DFT results

* BaSrPdGa in R3m: LDA electronic DOS in a window of about ±0.2 eV centered on the Fermi energy 0.981 states/eV per atom, average Fermi velocity 3.237 10⁵ m/s
* 1T-tin diselenide in P-3m1, under uniaxial strain of +0.75% in the [1-100] direction: r²SCAN+D3(BJ) V/N 26.4 Å³/atom [experiment: unstrained SnSe2 (P-3m1): volume 25.73 Å³/atom (diffraction)]
* InAl5As3Bi3 in P3m1: HISS V/N 27.8 Å³/atom
* Heusler ScCo2Sn, at 20 GPa: GGA-PBEsol (remark: without LO-TO splitting) ω_max(Γ) 311 cm⁻¹
* Li2NbPO6 in R-3: r²SCAN+D3(BJ)-ATM formation enthalpy -2.47 eV per atom
* Sc2Mn3Ir in R-3m: PBEsol+SOC electronic DOS in a window of about ±0.2 eV centered on the Fermi energy 1.194 states/eV per atom, maximum site-projected spin moment 0.374 μB, largest orbital moment magnitude on any atom 0.014 μB
* Re3Si4 in I4/mmm: r²SCAN-L V/N 13.1 Å³/atom
* Rh2CuSi in Fm-3m: GGA-PBEsol formation enthalpy -0.58 eV per atom
* Y2ScInN4 in P4/mmm, -1% biaxial strain in the (001) plane: GGA-PBEsol calculated energy band gap 0.00 eV
* Ga3Al3N5As in P3m1: PET-MAD-S 1.6 (machine-learned potential) formation enthalpy -0.84 eV per atom
* AlBP2 in R3m, +2.4% shear strain between [1-100] and [0001]: TASK calculated minimum direct band gap 2.212 eV
* TiNbMoPt in F-43m: r²SCAN density 11.16 g/cm^3, mean nearest-neighbour distance 2.753 Å, lattice parameter a 6.357 Å, average distance from the Pt site to its 8 nearest neighbors 2.753 Å
* Al2GeSe in I-42d: GGA-PBEsol (remark: without LO-TO splitting) ω_max(Γ) 386 cm⁻¹
* half-Heusler ZrIrAs in F-43m: HSE calculated energy band gap 1.09 eV
* CaMnSi2O6 in R-3, under uniaxial strain of -3% in the [11-20] direction, other dimensions fixed: GGA-PBEsol (remark: without LO-TO splitting) ω_max(Γ) 1054 cm⁻¹
* Y4Ir3Pd in P4/mmm: PET-OMat-S (machine-learned potential) modulus of rigidity (Hill average) 27.23 GPa, VRH-averaged elastic modulus E 75.68 GPa, single-crystal elastic constant C11 160.7 GPa, single-crystal elastic constant C12 70.96 GPa, single-crystal elastic constant C13 108.2 GPa, single-crystal elastic constant C33 131.7 GPa